{"formula": "Hf4Co2Cu", "sg": "No. 166", "case": "uniaxial [0001] strain of -1.2%", "xc": "r2SCAN meta-GGA", "lattice parameter a [Å]": 4.450, "length of lattice vector c [Å]": 21.03, "crystal density [g cm⁻³]": 12.37, "average distance from each atom to its closest neighbor [Å]": 2.621, "min. Co–1NN distance [Å]": 2.570, "d_max from Co to its first coordination shell [Å]": 3.089}
{"formula": "Mg7Zn", "sg": "P-6m2", "case": "-1% uniaxial strain along [1-100]", "xc": "DFT (PBEsol)", "lattice parameter a [Å]": 6.183, "length of lattice vector c [Å]": 5.038, "crystal density [g cm⁻³]": 2.331, "average distance from each atom to its closest neighbor [Å]": 3.062, "min. Mg–1NN distance [Å]": 3.029, "d_max from Mg to its first coordination shell [Å]": 3.191}
{"formula": "SrCr2O5", "sg": "No. 11", "xc": "DFT (PBEsol)", "lattice parameter a [Å]": 4.937, "b-axis lattice constant [Å]": 3.823, "length of lattice vector c [Å]": 10.69, "crystal density [g cm⁻³]": 4.471, "average distance from each atom to its closest neighbor [Å]": 1.844, "lattice angle β of the conventional cell [°]": 90.03}
{"formula": "VPt3", "sg": "No. 221", "xc": "r2SCAN meta-GGA", "lattice parameter a [Å]": 3.898, "crystal density [g cm⁻³]": 17.84, "average distance from each atom to its closest neighbor [Å]": 2.756, "closest interatomic contact involving platinum [Å]": 2.756, "measured": "a = 3.879 Å (diffraction)"}
{"formula": "Ti3V2Hf3", "sg": "No. 71", "case": "P = 12 GPa", "xc": "r2SCAN meta-GGA", "lattice parameter a [Å]": 3.218, "b-axis lattice constant [Å]": 4.478, "length of lattice vector c [Å]": 18.28, "crystal density [g cm⁻³]": 9.845, "average distance from each atom to its closest neighbor [Å]": 2.642, "min. Ti–1NN distance [Å]": 2.559}
{"formula": "LaNi2Ge", "sg": "No. 63", "case": "+0.8% isotropic strain within the (001) plane", "xc": "r2SCAN meta-GGA", "lattice parameter a [Å]": 4.114, "b-axis lattice constant [Å]": 17.49, "length of lattice vector c [Å]": 4.007, "crystal density [g cm⁻³]": 7.578, "average distance from each atom to its closest neighbor [Å]": 2.556, "min. Ge–1NN distance [Å]": 2.369}
{"formula": "SrRuFeO6", "sg": "No. 163", "xc": "HSE06 hybrid DFT", "lattice parameter a [Å]": 4.994, "length of lattice vector c [Å]": 10.85, "crystal density [g cm⁻³]": 4.825, "average distance from each atom to its closest neighbor [Å]": 1.926, "min. Ru–1NN distance [Å]": 1.930, "d_max from Ru to its first coordination shell [Å]": 1.930}
{"formula": "AuCuIn2Bi4", "sg": "P3m1", "xc": "r2SCAN meta-GGA", "lattice parameter a [Å]": 4.527, "length of lattice vector c [Å]": 12.39, "crystal density [g cm⁻³]": 10.01, "average distance from each atom to its closest neighbor [Å]": 2.926, "min. In–1NN distance [Å]": 2.916, "d_max from In to its first coordination shell [Å]": 3.489}
{"formula": "InGa6P7", "sg": "No. 119", "case": "-1% isotropic strain within the (110) plane", "xc": "HSE06 hybrid DFT", "lattice parameter a [Å]": 3.897, "length of lattice vector c [Å]": 38.37, "crystal density [g cm⁻³]": 4.275, "average distance from each atom to its closest neighbor [Å]": 2.372, "min. Ga–1NN distance [Å]": 2.357, "d_max from Ga to its first coordination shell [Å]": 2.365}
{"formula": "tetragonal InTe", "case": "uniaxial [001] strain of +2.4%", "xc": "r2SCAN meta-GGA", "lattice parameter a [Å]": 8.547, "length of lattice vector c [Å]": 7.384, "crystal density [g cm⁻³]": 5.970, "average distance from each atom to its closest neighbor [Å]": 3.042, "min. Te–1NN distance [Å]": 2.841, "d_max from Te to its first coordination shell [Å]": 2.841, "measured": "unstrained InTe (TlSe type, tetragonal, I4/mcm): a = 8.437, c = 7.139 Å; unstrained InTe (tetragonal, I4/mcm): density 6.29 g/cm³"}
{"formula": "LiGaMn2O6", "sg": "No. 146", "case": "moments aligned ferromagnetically", "xc": "r2SCAN meta-GGA", "lattice parameter a [Å]": 4.899, "length of lattice vector c [Å]": 13.16, "crystal density [g cm⁻³]": 5.143, "average distance from each atom to its closest neighbor [Å]": 1.878}
{"formula": "Ba3Sr3Ir3Al2Ga", "sg": "No. 8", "case": "uniaxial [010] strain of -1.6%", "xc": "r2SCAN meta-GGA", "lattice parameter a [Å]": 7.559, "b-axis lattice constant [Å]": 12.78, "length of lattice vector c [Å]": 9.031, "crystal density [g cm⁻³]": 5.455, "average distance from each atom to its closest neighbor [Å]": 2.883, "min. Al–1NN distance [Å]": 2.473}
{"formula": "CaMg3La2Pt4", "sg": "No. 21", "xc": "r2SCAN meta-GGA", "lattice parameter a [Å]": 5.924, "b-axis lattice constant [Å]": 12.66, "length of lattice vector c [Å]": 5.920, "crystal density [g cm⁻³]": 8.762, "average distance from each atom to its closest neighbor [Å]": 2.825}
{"formula": "MoPd7", "sg": "No. 139", "xc": "r2SCAN meta-GGA", "lattice parameter a [Å]": 3.919, "length of lattice vector c [Å]": 15.51, "crystal density [g cm⁻³]": 11.72, "average distance from each atom to its closest neighbor [Å]": 2.723, "min. Pd–1NN distance [Å]": 2.707, "d_max from Pd to its first coordination shell [Å]": 2.824}
{"formula": "Hg5Se4Te", "sg": "No. 160", "case": "-3% isotropic strain within the (0001) plane", "xc": "r2SCAN meta-GGA", "lattice parameter a [Å]": 4.302, "length of lattice vector c [Å]": 55.81, "crystal density [g cm⁻³]": 8.053, "average distance from each atom to its closest neighbor [Å]": 2.665, "min. Te–1NN distance [Å]": 2.785, "d_max from Te to its first coordination shell [Å]": 2.812}
{"formula": "thoreaulite (Ta2SnO6)", "case": "P = 5 GPa", "xc": "HSE06 hybrid DFT", "lattice parameter a [Å]": 17.01, "b-axis lattice constant [Å]": 4.824, "length of lattice vector c [Å]": 5.481, "crystal density [g cm⁻³]": 8.517, "average distance from each atom to its closest neighbor [Å]": 1.923, "min. Ta–1NN distance [Å]": 1.864}
{"formula": "TiPtS2Te2", "sg": "No. 10", "xc": "r2SCAN+D3(BJ)", "lattice parameter a [Å]": 6.177, "b-axis lattice constant [Å]": 3.596, "length of lattice vector c [Å]": 6.526, "crystal density [g cm⁻³]": 6.610, "average distance from each atom to its closest neighbor [Å]": 2.512, "lattice angle β of the conventional cell [°]": 103.0}
{"formula": "Ni8As2P", "sg": "C2/m", "xc": "r2SCAN meta-GGA", "lattice parameter a [Å]": 12.77, "b-axis lattice constant [Å]": 3.754, "length of lattice vector c [Å]": 5.718, "crystal density [g cm⁻³]": 8.638, "average distance from each atom to its closest neighbor [Å]": 2.278, "lattice angle β of the conventional cell [°]": 114.2}
{"formula": "HgCN2", "sg": "No. 14", "xc": "rev-vdW-DF2", "lattice parameter a [Å]": 5.557, "b-axis lattice constant [Å]": 7.032, "length of lattice vector c [Å]": 6.944, "crystal density [g cm⁻³]": 6.348, "average distance from each atom to its closest neighbor [Å]": 1.443, "lattice angle β of the conventional cell [°]": 111.9, "measured": "a = 5.552 Å (diffraction by Liu et al., on the paper's own axes)"}
{"formula": "Mn7InN2", "sg": "P4/mmm", "xc": "DFT (PBEsol)", "remark": "doubtful", "lattice parameter a [Å]": 3.742, "length of lattice vector c [Å]": 7.675, "crystal density [g cm⁻³]": 8.148, "average distance from each atom to its closest neighbor [Å]": 2.031}
{"formula": "BaCuZn2", "sg": "No. 63", "xc": "r2SCAN meta-GGA", "lattice parameter a [Å]": 4.120, "b-axis lattice constant [Å]": 11.76, "length of lattice vector c [Å]": 7.506, "crystal density [g cm⁻³]": 6.058, "average distance from each atom to its closest neighbor [Å]": 2.677, "min. Ba–1NN distance [Å]": 3.160}
{"formula": "NiWSe4", "sg": "No. 13", "xc": "r2SCAN meta-GGA", "lattice parameter a [Å]": 5.431, "b-axis lattice constant [Å]": 6.979, "length of lattice vector c [Å]": 6.092, "crystal density [g cm⁻³]": 8.034, "average distance from each atom to its closest neighbor [Å]": 2.422, "lattice angle β of the conventional cell [°]": 91.54}
{"formula": "Hf4Se5S3", "sg": "No. 6", "xc": "r2SCAN+D3(BJ)", "lattice parameter a [Å]": 6.415, "b-axis lattice constant [Å]": 3.708, "length of lattice vector c [Å]": 12.55, "crystal density [g cm⁻³]": 6.793, "average distance from each atom to its closest neighbor [Å]": 2.590, "lattice angle β of the conventional cell [°]": 99.32}
{"formula": "Ti5Si", "sg": "No. 65", "case": "P = 5 GPa", "xc": "r2SCAN meta-GGA", "lattice parameter a [Å]": 3.859, "b-axis lattice constant [Å]": 12.80, "length of lattice vector c [Å]": 3.785, "crystal density [g cm⁻³]": 4.748, "average distance from each atom to its closest neighbor [Å]": 2.704}